PbC3 (space group #115) by PBEsol => average volume per atom 11.8 A^3/atom
Ge-IV by LDA => average volume per atom 20.4 A^3/atom; vs observed: Ge (Fd-3m): volume 22.63 Å³/atom (298 K, diffraction)
Cs2SnBr6 (space group #225) by LDA => average volume per atom 32.4 A^3/atom
P2O3 (space group #227) by PET-OMAD-S+D3(BJ) (machine-learned potential) => average volume per atom 15.7 A^3/atom; vs observed: P2O3 (P21/m): volume 16.60 Å³/atom (diffraction)